Computed values

In3GaAs4 (P-4m2), (110) plane strained biaxially by +0.75%
functional: BEEF-vdW
volume: 28.9 Å³ per atom

Ca4SeS5 (Cm), with the lattice vectors of Ba4SeS5
functional: DFT (PBEsol)
remark: doubtful: a control may not isolate what it is meant to, or may not be quite as described
calculated smallest direct gap: 1.775 eV

LaPdZnGa2 (I-4m2)
functional: DFT (LDA)
volume: 18.6 Å³ per atom

BaHfIrAl (F-43m)
functional: OFR2
remark: doubtful: the gap is so narrow that the bands may be crossed or inverted
calculated smallest direct gap: 0.801 eV

full-Heusler HfPd2Sn, with the lattice vectors of TiPd2Sn
functional: hybrid DFT (HSE06)
density of states within about 0.2 eV of the Fermi level: 0.271 states/eV per atom
mean Fermi velocity: 7.074 10⁵ m/s

In2B3As2Sb3 (Imm2)
functional: DFT (LDA)
volume: 21.1 Å³ per atom

LaRhSi3 (Fmm2)
functional: DFT (r2SCAN)
density of states within about 0.4 eV of the Fermi level: 0.316 states/eV per atom
highest zone-centre vibration of the computed cell: 395.3 cm⁻¹

HfIn2Tl (I-4m2)
functional: DFT (r2SCAN)
volume: 22.6 Å³ per atom

Pb2SeTe (P-3m1)
functional: DFT (LDA)
remark: doubtful: it includes the strain energy of another functional's geometry
energy of formation: -0.25 eV per atom

Pd2PtSn (P4/mmm)
functional: HSE12s
volume: 15.9 Å³ per atom

Sn3Ge8Pb (P3m1), (11-20) plane strained biaxially by -2.25%
functional: optPBE-vdW
energy relative to the unstrained cell: 8.768 meV/atom
mean in-plane stress, positive in tension: -2.272 GPa

CsRbLi4Br6 (C2/m)
functional: DFT (r2SCAN)
density: 3.520 g/cm³
mean distance to the nearest neighbour: 2.734 Å
lattice constant a: 7.251 Å
lattice constant b: 13.34 Å
lattice constant c: 7.248 Å
β of the conventional cell: 102.5 °

SiGeSb (P-3m1)
functional: DFT (PBEsol)
remark: doubtful: it relaxed to a cell whose proportions differ from the given one's by over 8%
volume: 27.9 Å³ per atom

Ge7C3 (Imm2)
functional: DFT (PBEsol)
volume: 15.8 Å³ per atom

Hf2ZrVN4 (Pmmm)
functional: DFT (PBEsol)
net moment: 0.14 μB per atom

Ba2Sr2O3 (Cmm2)
functional: vdW-DF-C09
bulk modulus: 45 GPa

MgZn5S3Se3 (P3m1), (0001) plane strained biaxially by +2.4%
functional: OFR2
volume: 22.0 Å³ per atom

Pd7Ni (Fm-3m)
functional: r2SCAN+rVV10
density of states within about 0.2 eV of the Fermi level: 1.277 states/eV per atom
spin polarisation near the Fermi level: -68.08 %
largest spin moment on one atom: 1.148 μB

K2HfRuO6 (Fm-3m)
functional: DFT (PBEsol)
remark: doubtful
volume: 12.5 Å³ per atom

Ta6Te3S (Amm2), uniaxially strained by -3% along [010]
functional: rVV10
lowest optical phonon at the zone centre (negative if imaginary): 41.36 cm⁻¹

MgHg2S3 (Cc), uniaxially strained by +3.6% along [010]
functional: MACE-MPA-0 (machine-learned potential)
remark: without LO-TO splitting
top optical phonon: 305 cm⁻¹

CaCuF4 (P21/c)
functional: hybrid DFT (HSE06)
net moment: 0.17 μB per atom

TaSn (P213)
functional: TM
calculated band gap: 0.00 eV

InTaO4 (F-43m)
functional: rSCAN
volume: 29.5 Å³ per atom
experimental value: InTaO4 (P2/c): volume 11.98 Å³/atom (diffraction)